DFT results

Within LDA, a nanosheet of beta-gallium monoselenide (space group No. 194) (1L) is found to have a computed electronic band gap of 1.88 eV. As measured, GaSe (P63/mmc) has a band gap of 3.5 eV (film, doped, 1 layer, 77 K, scanning tunnelling spectroscopy).
Within LDA, Sn<sub>3</sub>GeO<sub>4</sub> (space group No. 107) is found to have a computed lowest direct bandgap of 1.741 eV.